* monoclinic V2O5 [C2/m]: r2SCAN+rVV10 computed min. direct gap 2.06 eV; vs experimental value: V2O5 (Pmmn): smallest direct gap = 2.3 eV (powder, diffuse reflectance)
* LiBaPO4 [P31c]: r2SCAN computed min. direct gap 5.24 eV